Computed values

## KBi₂ (space group Fd-3m)
LDA results
remark: doubtful: it includes the strain energy of another functional's geometry
formation energy from the elements: -0.38 eV/atom

## chromium disilicide (space group Fddd), shear strain of +3.38% between the [010] and [100] directions
TASK results
optical transition energy (median): 3.004 eV

## Fr8ZrSnTe8 (space group Amm2)
PET-MAD-S 1.6 (machine-learned potential) results
volume: 52.5 A^3/atom

## 4H-tin(IV) sulfide (space group P6₃mc), under an applied pressure of 4 GPa
rev-vdW-DF2 results
calculated E_g (direct): 1.153 eV
experiment: SnS2 (P-3m1) at ambient pressure: smallest direct gap = 2.88 eV (optical measurement)

## Ni₇Ga (space group I4/mmm)
r2SCAN results
remark: doubtful; without LO-TO splitting
ω_max(Γ): 296 cm^-1

## A15 V₃Ni, -2% uniaxial strain parallel to [111]
r2SCAN results
volume: 12.4 A^3/atom

## Co2AlSn2 (space group P-3m1), -1% biaxial strain in the (10-10) plane
PBEsol results
density of states within about 0.2 eV of the Fermi energy: 0.345 states/eV per atom
elastic strain energy: 2.551 meV atom⁻¹
mean in-plane stress σ_∥ (positive = tensile): -2.599 GPa

## Fe₆InSb (space group P4/mmm), +1.2% (001) biaxial strain
HSE12 results
calculated E_g: 0.00 eV

## Ir₂RhCu₂₁ (space group P2/m)
PET-OMat-S (machine-learned potential) results
Voigt–Reuss–Hill shear modulus: 49.73 GPa
polycrystalline Young's modulus (Hill): 135.2 GPa
polycrystalline Poisson's ratio ν (Hill average): 0.359
longitudinal acoustic velocity (polycrystalline average): 4.679 km s⁻¹
transverse acoustic velocity v_T in polycrystalline form: 2.195 km s⁻¹
Debye temperature from elastic constants: 319.4 K

## Hf3Pd4Si4 (space group Immm)
r2SCAN results
remark: doubtful: the average over energy may be far from the value at the Fermi level itself, and can even change the other way
density of states within about 0.4 eV of the Fermi energy: 0.300 states/eV per atom

## AgAu5P (space group P4/mmm), on the lattice of MgAu5P
PET-OMat-S (machine-learned potential) results
bulk modulus: 111 GPa

## Ag₂FeSnS₄ (space group Fmm2), -2% (001) biaxial strain
PBEsol results
maximum first-shell bond length around iron: 2.237 Å
out-of-plane strain ε_⊥ for the (001) orientation: 2.690 %